Ba2AuO2Br (space group R-3m) by r²SCAN+D3(BJ)-ATM -> static k value 8.3
Mg2Zn3SSe4 (space group R3m) by PBE0 -> calculated Eg (direct) 3.301 eV, polycrystalline shear modulus in the Voigt-Reuss-Hill approximation 23.40 GPa, Young's modulus E in the Hill approximation 61.93 GPa, elastic stiffness constant C11 95.86 GPa, elastic stiffness constant C12 41.06 GPa, elastic stiffness constant C13 35.82 GPa
CaIrO3-type MgSiO3, [010] axis strained uniaxially by +2% by PBEsol -> cell volume per atom 8.3 Å^3/atom; vs measured: unstrained MgSiO3 (Pbca): volume 10.40 Å³/atom (diffraction)
VPt5 (space group P4/mmm) by PBEsol+DMFT -> largest persistent d-electron local moment in the paramagnet 0.281 μB, largest equal-time local magnetic moment of any d shell 1.900 μB, quasiparticle mass renormalisation 1.072
K4SeSO6 (space group P3m1), -1% isotropic strain within the (0001) plane by HSE06 -> calculated energy gap 5.79 eV
HfTaW2Mo4 (space group P4/mmm) by PET-MAD-S 1.6 (machine-learned potential) -> ΔHf -0.11 eV per atom
In2AlGaS2TeSe (space group Pm) by PBEsol -> bulk modulus 27 GPa
PbMgZn2Se2Te2 (space group Cm) by HSE06 (remark: doubtful) -> me* 0.58 mₑ
Co2Si (space group Fm-3m), +2% biaxial strain in the (001) plane by WC -> magnetic moment 0.16 Bohr magnetons per atom
Na2MoBr6 (space group R-3), [11-20] axis strained uniaxially by -4.5% by PBEsol+SOC -> density of states within about 0.2 eV of the Fermi energy 0.584 states/eV per atom, max. atomic spin moment ms 1.685 μB, maximum absolute local orbital moment 0.151 μB
Rh4AgLi (space group Pmmm), +1.2% shear deformation between [010] and [001] by HSE06 -> frequency of the lowest Γ-point optical mode (negative values denote imaginary frequencies) 74.69 cm^-1
PtIr2CuAl4 (space group P4mm) by vdW-DF-C09 -> density of states within about 0.2 eV of the Fermi energy 0.290 states/eV per atom
Sr2ZnAsSb (space group P21/m) by rev-vdW-DF2 -> me* 0.45 mₑ
InGa2AlSb2As2 (space group Cm) by PBEsol -> frequency of the lowest Γ-point optical mode (negative values denote imaginary frequencies) 42.86 cm^-1
BeSe (space group P-3m1) by PET-MAD-S 1.6+D3(BJ) (machine-learned potential) -> energy relative to zinc blende 102.9 meV per atom
SrCa2SiCl2 (space group Immm) by r²SCAN+rVV10 -> ΔHf -1.64 eV per atom
Sc3ZnAl2 (space group P4/mmm), -1.5% isotropic strain within the (110) plane by MACE-MPA-0 (machine-learned potential) (remark: without LO-TO splitting) -> ω_max(Γ) 290 cm^-1
Li3Lu2ScTe6 (space group P-31m) by HSE06 -> calculated Eg (direct) 2.307 eV
MgZnSe2 (space group P-4m2) by HSE03 -> calculated Eg (direct) 2.664 eV
ScAgO2 (space group P63/mmc), at 4 GPa by MS2 -> calculated energy gap 2.32 eV; vs measured: ScAgO2 (R-3m) at ambient pressure: optical gap 3.8 eV (powder, diffuse reflectance)
KIrSe2 (space group R-3m) by r2SCAN -> ΔHf -0.77 eV per atom
NaLi4NBr2 (space group R-3m) by PBEsol -> me* 0.31 mₑ
Cd6Te5Se (space group Cm), +2.25% biaxial strain in (010), no Poisson relaxation by HSE06 -> frequency of the lowest Γ-point optical mode (negative values denote imaginary frequencies) 30.68 cm^-1
CdZn3Te2Se2 (space group Pmm2) by rSCAN (remark: doubtful: it includes the strain energy of another functional's geometry) -> CdZn3Se4–CdZn3Te4 mixing energy (Pmm2 endmembers as reference) 19.64 meV per atom